HgTe (F-43m) was studied in r2SCAN meta-GGA, where its volume equals 35.6 Å³/atom. Experiment gives HgTe (F-43m) a volume of 33.85 Å³/atom (diffraction).